Q: What does PET-OMat-S (machine-learned potential) give for CuPbBi in F-43m?
A: The volume is 26.4 Å³ per atom.

Task: estimate the GW (G₀W₀@r2SCAN) result for Cu2ZnSiS4 in Pmn21 (+1.5% uniaxial strain along [001]).
Answer: theoretical smallest direct gap 2.241 eV
In the lab, unstrained Cu2ZnSiS4 (wurtz-stannite, Pmn21) shows a smallest direct gap of 3.32 eV (300 K).

Q: What does TASK give for CsAlS2 in C2/c (+2.4% uniaxial strain along [010])?
A: The theoretical band gap is 5.61 eV.

Q: What does r2SCAN+D3(BJ) give for InS in R-3m (-3% biaxial strain in the (0001) plane)?
A: The volume is 25.4 Å³ per atom.
Measurements on unstrained InS (Pnnm) find a volume of 23.29 Å³/atom (diffraction).